Calculated properties

| formula | symmetry | system | functional | remark | result | lab value |
|---|---|---|---|---|---|---|
| Rb₂K₃Cl₅ (rubidium potassium chloride) | No. 12 | (010) surface, film 10.7 angstroms in thickness | PBEsol | - | ionization energy 5.52 eV | - |
| WMo3S8 | Cm | - | LDA | - | hole mass (harmonic mean over directions) 0.736 m_e | - |
| Ta₂O₅ (tantalum oxide) | No. 59 | nitrogen-for-oxygen substitution (site 3 of 3), 10% N substitution | LDA | doubtful | net spin moment of the cell 0.143 μB; largest spin moment on one atom 0.040 μB | - |
| Sr₂ZrTiO₆ (strontium zirconium titanium oxide) | No. 123 | - | PBEsol | - | energy of formation -3.31 eV/atom | - |
| Al₂O₃ (aluminum oxide) | No. 160 | (11-20) surface, film 9.0 angstroms in thickness | LDA | - | ionization energy 6.98 eV | - |
| AlN (aluminum nitride) | - | tin-for-aluminum substitution, on 1 of 24 sublattice sites | vdW-DF-cx | doubtful: it includes the strain energy of another functional's geometry | substitution energy 5.68 eV | - |
| HfZr₃O₈ (hafnium zirconium oxide) | No. 121 | neutral zirconium vacancy defect (site 2 of 2), 24-atom cell, chemical potentials of the pure elements | r²SCAN | doubtful: it includes the strain energy of another functional's geometry | defect formation energy 17.00 eV | - |
| ScHfRu₂ intermetallic | No. 123 | - | PBE | - | lattice constant a 3.229 Å; lattice constant c 6.452 Å; density 10.51 g/cm³; mean distance to the nearest neighbour 2.788 Å; shortest distance between two atoms 2.781 Å | - |
| δ′-Ti₂N | - | - | PBE | - | energy of formation -1.29 eV/atom | Ti2N (P42/mnm): formation enthalpy = -397.4 kJ/mol, or -1.373 eV/atom (handbook value quoted as experimental) |
| GaAl₃PSb₃(010) | No. 8 | film 10.6 angstroms in thickness | r²SCAN | - | ionization energy 5.11 eV | - |
| Na₃LiCl₄ (sodium lithium chloride) | No. 221 | - | PBE | doubtful: the cell and its end members may not have kept one structure | energy of mixing from NaCl and LiCl in the Fm-3m structure 25.86 meV/atom | - |
| GaAl₂Sb₃ (gallium aluminum antimonide) | No. 156 | neutral antimony vacancy defect (next to 4 Al), 24-atom cell, chemical potentials of the pure elements | LAK | doubtful: it includes the strain energy of another functional's geometry | defect formation energy 3.69 eV | - |
| HfSiC2 | P3m1 | neutral Hf vacancy (site 1 of 3), 36-atom cell | SCAN | doubtful: the moment doesn't fit the electron count, so bands are partly filled on this k-mesh | net spin moment of the cell 1.75 μB; largest spin moment on one atom 0.408 μB | - |
| Ru(0001) | - | film 8.5 angstroms in thickness | PBEsol | - | surface energy 3.04 J/m2 | - |
| Hf₅N₅O₂ | No. 12 | titanium-for-hafnium substitution (next to 4 N and 2 O), on 1 of 15 sublattice sites | r²SCAN | doubtful: it includes the strain energy of another functional's geometry | substitution energy 0.38 eV | - |
| hexagonal GaTe | P63/mmc | sheet, 1 layer | PBE+D3(BJ) | - | cleavage energy 0.31 J/m2 | - |
| BPS₄(100) | No. 82 | film 5.3 angstroms in thickness | LDA | - | electron affinity 3.38 eV | - |
| AgAs₂ (silver arsenide) | No. 58 | (001) surface, film 9.1 angstroms in thickness | PBE | - | mean distance to the nearest neighbour 2.535 Å; distance between the film's outermost nuclei 7.170 Å; shortest distance between two atoms 2.485 Å | - |
| PdPtGeSi | Pmn21 | (100) surface, 5.4 Å film | PBEsol | - | mean distance to the nearest neighbour 2.403 Å; distance between the film's outermost nuclei 3.563 Å; shortest distance between two atoms 2.357 Å | - |
| NaSnP (sodium tin phosphide) | No. 186 | (11-20) surface, film 7.7 angstroms in thickness | PET-MAD-S 1.6 (machine-learned potential) | - | surface energy 0.64 J/m2 | - |
| Ag₃Cl₂F | No. 139 | - | PET-MAD-S 1.6 (machine-learned potential) | - | energy of formation -0.81 eV/atom | - |
| CdS | P63/mmc | - | SevenNet-l3i5 (machine-learned potential) | - | energy of formation -0.48 eV/atom | CdS (hexagonal, P63mc): formation enthalpy = -161.9 kJ/mol |
| ThCr2Si2-type BaRh2As2 | I4/mmm | neutral Ba vacancy, 25-atom cell, from the pure elements | PBEsol | - | defect formation energy 2.48 eV | - |
| VReSe₂S₂ | - | 2D form | PBEsol | - | energy of formation -0.76 eV/atom | - |